Computed values

Formula & Space group & Case & Method & Cell volume per atom [Å^3/atom] & lab value \\
\hline
SrZrO3 & Pnma & - & rigid-ion Morse (force field) & 14.0 & volume 13.79 Å³/atom (diffraction) \\
Pt4GeSi3 & Pm & +0.5% axial strain in the [010] direction & PBE & 15.8 & - \\